Measurements on CsI (Pm-3m) find a highest zone-centre phonon of 63.7 cm⁻¹ (give or take 1.7). When B2 CsI is calculated with DFT-PBEsol (remark: without LO-TO splitting), the highest-frequency Γ mode without LO–TO splitting is 58 cm⁻¹.
We ran rVV10 on ZrPt2SSe5 (P3m1, No. 156) (remark: without LO-TO splitting) and found that its highest-frequency Γ mode without LO–TO splitting is 293 cm⁻¹.
When Ba2Au2Sn (Immm, No. 71) is calculated with MACE-MPA-0 (machine-learned potential) (remark: without LO-TO splitting), the highest-frequency Γ mode without LO–TO splitting is 86 cm⁻¹.
When SiAsS (P-1, No. 2) (-1.2% uniaxial strain along [100]) is calculated with PET-MAD-S 1.6+D3(BJ) (machine-learned potential) (remark: without LO-TO splitting), the highest-frequency Γ mode without LO–TO splitting is 525 cm⁻¹.